Calculated properties

MgCaSrSe₃ [#15] by EV93 → hole effective mass (harmonic mean over directions) 0.480 m0
CuPO2 [I-42d] by HISS (remark: doubtful: it relaxed to a cell whose proportions differ from the given one's by over 8%) → calculated bandgap energy 0.00 eV
MoN₂F₄ [#2], under an applied pressure of 2 GPa by PBEsol+SOC → net magnetic moment μ 0.28 μB/atom
Ir₃V₂ [#139] by PBEsol → cell volume per atom 13.9 Å³ per atom
TiSnF₆ [#225] by PBEsol (remark: doubtful) → electron effective mass 4.31 m0
orthorhombic GaLaO₃ by r2SCAN → lowest zone-center optical phonon frequency (negative if imaginary) 65.87 cm^-1
Pd₂Mn [#12] by HSE06 (remark: not the ground state) → average DOS within approximately ±0.2 eV of the Fermi level 0.251 states/eV per atom, spin polarisation near the Fermi level -13.45 %, maximum atom-resolved spin moment 4.469 μ_B [lab value: Pd2Mn (orthorhombic, Pnma): ordered moment 4 μB (powder, for Mn, sample with 32 at% Mn, neutron diffraction)]
AuAlS2 [C2] by PET-OMAD-S (machine-learned potential) → bulk elastic modulus 33 GPa
VSnS3Te [P3m1] by rVV10 (remark: doubtful: it relaxed to a cell whose proportions differ from the given one's by over 8%; without LO-TO splitting) → ω_max(Γ) 328 cm^-1
LiNa₂Sb [#194] by PBEsol → a 4.952 Å, cell length c 9.591 Å, crystal density 2.849 g/cm3, average nearest-neighbor distance 3.003 Å
rhombohedral perovskite NbKO₃, +3% shear, axes [112̄0] and [11̄00] by PBEsol → total energy per atom referenced to zero strain 2.568 meV/atom, shear stress component 2.141 GPa
AlIn₂ScN₄ [#65], under an applied pressure of 3 GPa by OFR2 → cell volume per atom 11.2 Å³ per atom
MgO₂ [#205], (001) in-plane biaxial strain of -3% by HISS → calculated lowest direct band-gap energy E_dir 8.239 eV, total energy per atom referenced to zero strain 17.82 meV/atom, half-trace of the in-plane stress tensor (compression negative) -10.78 GPa [lab value: MgO2 (Pa-3): optical gap 4.41 eV (nanostructure, UV-Vis absorption)]
AlSnTe3 [P-31m] by rVV10 → lowest zone-center optical phonon frequency (negative if imaginary) 20.94 cm^-1
YCd2SbO6 [R3] by r2SCAN → εs 15.3
Au₂GeSb [#160] by PBEsol → heat of formation 0.02 eV per atom
tetragonal WSrO₄ by PBEsol → mean electronic dielectric constant ε∞ 3.625, directionally averaged long-wavelength refractive index 1.904, double refraction (ne − no) 0.015 [lab value: refractive index 1.8618 (at 589 nm, in the basal plane)]
Na₆OTe₂ [#164] by vdW-DF3-opt2 → cell volume per atom 23.1 Å³ per atom
Ti₃ZrN₄O₂ [#8] by HSE06 → ω_max(Γ) of the simulation cell 722.8 cm^-1
Sr2WMoO8 [I-4] by PET-OMat-S (machine-learned potential) → bulk elastic modulus 63 GPa
WO3 [P4/nmm], -2.4% biaxial strain in the (100) plane by PET-OMAD-S (machine-learned potential) → cell volume per atom 13.5 Å³ per atom [lab value: unstrained WO3 (P4/nmm): volume 13.83 Å³/atom (diffraction)]
Ga₂Y₂ScN₅ [#160], same cell size and shape as ScIn₂Ga₂N₅ by PBEsol → lowest zone-center optical phonon frequency (negative if imaginary) -39.97 cm^-1
Rh₆La₂BC [#225] by r2SCAN → average DOS within approximately ±0.2 eV of the Fermi level 0.504 states/eV per atom, isotropic shear modulus μ (Hill approximation) 60.75 GPa, Young's modulus (Voigt–Reuss–Hill average) 164.2 GPa, elastic constant C11 289.3 GPa, elastic constant C12 131.1 GPa, elastic constant C44 50.87 GPa
RhYTe [#216] by HSE12 → calculated lowest direct band-gap energy E_dir 1.073 eV
Li₂CsTeBr [#107] by LDA → cell volume per atom 28.1 Å³ per atom
V₃ScO₆ [#146] by BLYP → average DOS within approximately ±0.4 eV of the Fermi level 0.622 states/eV per atom, spin polarisation near the Fermi level 95.81 %, maximum atom-resolved spin moment 1.857 μ_B
ZnHfF6 [R-3] by PBEsol → isotropic shear modulus μ (Hill approximation) 13.63 GPa, Young's modulus (Voigt–Reuss–Hill average) 23.76 GPa, elastic constant C11 28.62 GPa, elastic constant C12 -21.35 GPa, elastic constant C13 3.42 GPa
CsRbMg3SiAs4 [P2] by r2SCAN → hole effective mass (harmonic mean over directions) 0.938 m0, ω_max(Γ) of the simulation cell 378.7 cm^-1, ΔE_mix vs. C222 Rb₂Mg₃SiAs₄ and C222 Cs₂Mg₃SiAs₄ 1.242 meV/atom
Ni₂YB₂C [#139], (100) in-plane biaxial strain of -1.2% by r2SCAN → cell volume per atom 10.6 Å³ per atom
BeSr₃N₂O [#123] by HSE06 → elastic constant C13 43.67 GPa, elastic constant C33 177.8 GPa, elastic constant C44 16.63 GPa, Hill-averaged Poisson ratio 0.310, longitudinal sound velocity vl (polycrystalline) 5.406 km/s, transverse elastic wave velocity in the polycrystal 2.835 km/s
hafnon (HfSiO₄), (100) in-plane biaxial strain of +2% by r2SCAN+SOC → total energy per atom referenced to zero strain 14.53 meV/atom, half-trace of the in-plane stress tensor (compression negative) 10.38 GPa
InKO₂ [#194] by HSE06 → bulk elastic modulus 99 GPa